DFT results

r2SCAN run on ScGaO₃ (P6₃/mmc, hexagonal) finished: V/N = 11.1 Å^3/atom
LDA run on CsCl-type MnHg (Pm3̄m, cubic) finished: density of states within about 0.4 eV of the Fermi energy = 0.657 states/eV per atom, largest atomic spin magnetic moment = 3.760 Bohr magnetons [measured: ordered moment = 3.7 μB (powder, for Mn, neutron diffraction)]
GFN1-xTB (tight binding) run on Ga₃AlAs₄ (P3m1, trigonal), +0.5% biaxial strain in the (0001) plane finished: V/N = 23.6 Å^3/atom
PBE+U run on Gd₅Ni₆Ga₁₁ (Cmmm, orthorhombic) finished: formation energy from the elements = -0.58 eV per atom
PBE run on NiAs-type MoN (P6₃/mmc, hexagonal) finished: cell length a = 2.862 Å, unit cell dimension c = 5.685 Å, mass density = 9.057 g/cc, mean nearest-neighbor separation = 2.179 Å [measured: MoN (hexagonal): density = 9.18 g/cm³ (theoretical (full) density)]
PBE+U run on Gd₅GaAl₂ (I4/mcm, tetragonal) finished: largest atomic spin magnetic moment = 7.050 Bohr magnetons
PET-OMAD-S+D3(BJ) (machine-learned potential) run on GeSc2SeTe3 (Imm2), +3% uniaxial strain along [010] finished: V/N = 26.0 Å^3/atom
PBE run on 2H-AgAlO₂ finished: me* = 0.50 mₑ
PBE run on LiZn (Pm3̄m, cubic) finished: density of states within about 0.2 eV of the Fermi energy = 0.305 states/eV per atom, Fermi-surface average of vF = 11.10 10⁵ m/s
PBE run on HfVS₄, atomically thin sheet finished: density of states within about 0.2 eV of the Fermi energy = 0.463 states/eV per atom, spin polarization near the Fermi level = 94.17 %, largest atomic spin magnetic moment = 1.059 Bohr magnetons
PBE run on IrPtGeSi (Pm) finished: formation energy from the elements = -0.58 eV per atom
LAK run on W (Im-3m) finished: V/N = 16.5 Å^3/atom [measured: volume = 15.85 Å³/atom (298 K, diffraction)]
PW91 run on L21 ZnCo₂Ge, on the lattice of FeCo2Ge finished: magnetic moment per atom = 0.09 μB per atom
SevenNet-0 (machine-learned potential) run on Ba₂ZrNbO₆ (P4/mmm, tetragonal) finished: formation energy from the elements = -3.02 eV per atom
PBE run on bixbyite In₂O₃ (Ia3̄, cubic) finished: V/N = 13.5 Å^3/atom [measured: volume = 12.94 Å³/atom (diffraction)]
r2SCAN run on Sc₃AlN₄ (I4/mmm, tetragonal), +1% biaxial strain in the (001) plane, other dimensions held finished: lowest Γ-point phonon frequency excluding acoustic modes (imaginary reported as negative) = -148.2 cm^-1
SevenNet-l3i5 (machine-learned potential) run on GaAlNP (Pmm2, orthorhombic), -1% biaxial strain in the (001) plane finished: V/N = 15.1 Å^3/atom
LDA run on MoSTe (R3m, rhombohedral), +1.5% biaxial strain in the (0001) plane (remark: without LO-TO splitting) finished: maximum zone-center phonon frequency (no LO-TO splitting) = 411 cm^-1
PBE+D3(BJ) run on HfSeTe (P3̄m1, trigonal) finished: density of states within about 0.2 eV of the Fermi energy = 0.282 states/eV per atom
PBEsol+U run on ilmenite-type MnSnO₃, at 12 GPa finished: magnetic moment per atom = 0.00 μB per atom
rVV10 run on Sn₂SSe (Amm2, orthorhombic), at 2 GPa finished: maximum first-shell bond length around tin = 2.984 Å, volume change = -4.927 %
HSE06 run on ScInN₂ (P3m1, trigonal), +2.4% biaxial strain in the (0001) plane finished: computed band gap = 2.16 eV
PET-OMAD-S (machine-learned potential) run on Zr₃As (P6₃/mmc, hexagonal) finished: elastic stiffness coefficient c11 = -1811 GPa, elastic stiffness coefficient c12 = 2080 GPa, elastic stiffness coefficient c13 = 69.12 GPa, elastic stiffness coefficient c33 = 180.2 GPa, elastic stiffness coefficient c44 = 29.60 GPa
PET-OMat-S (machine-learned potential) run on PtRuGeSi (P4mm, tetragonal) finished: elastic stiffness coefficient c11 = 169.2 GPa, elastic stiffness coefficient c12 = 207.4 GPa, elastic stiffness coefficient c13 = 146.0 GPa, elastic stiffness coefficient c33 = 257.3 GPa, elastic stiffness coefficient c44 = 80.72 GPa
PBE run on CaPd₂As₂ (I4/mmm, tetragonal), on the lattice of LaPd2As2 finished: density of states within about 0.2 eV of the Fermi energy = 0.413 states/eV per atom
PBE run on CdGeSi₂O₇ (C2, monoclinic) finished: me* = 0.36 mₑ
EAM (force field) run on TaAl3 (Cmmm) (remark: doubtful: it relaxed to a cell whose proportions differ from the given one's by over 8%) finished: V/N = 17.3 Å^3/atom [measured: TaAl3 (I4/mmm): volume = 15.75 Å³/atom (293 K, diffraction)]
PET-OMat-S (machine-learned potential) run on Ni₆GeSi₅ (Pmm2, orthorhombic), -1.2% biaxial strain in the (001) plane finished: elastic strain energy = 3.035 meV per atom, mean in-plane stress (negative in compression) = -3.499 GPa
r2SCAN run on NaLaHf2O6 (Imm2) finished: formation energy from the elements = -3.62 eV per atom
PBEsol run on NbWSe₄, atomically thin sheet, on the lattice of NbWS4 finished: work function = 5.42 eV
r2SCAN run on Sc2Mn2N3Cl3 (P-6m2) finished: magnetic moment per atom = 0.71 μB per atom
PBEsol run on TmAg₂In (Fm3̄m, cubic) finished: elastic stiffness coefficient c12 = 70.05 GPa, elastic stiffness coefficient c44 = 33.65 GPa, largest atomic spin magnetic moment = 1.370 Bohr magnetons, ν_VRH = 0.377, vL (polycrystal) = 3.199 km s⁻¹, transverse wave speed cT in a polycrystalline solid = 1.420 km s⁻¹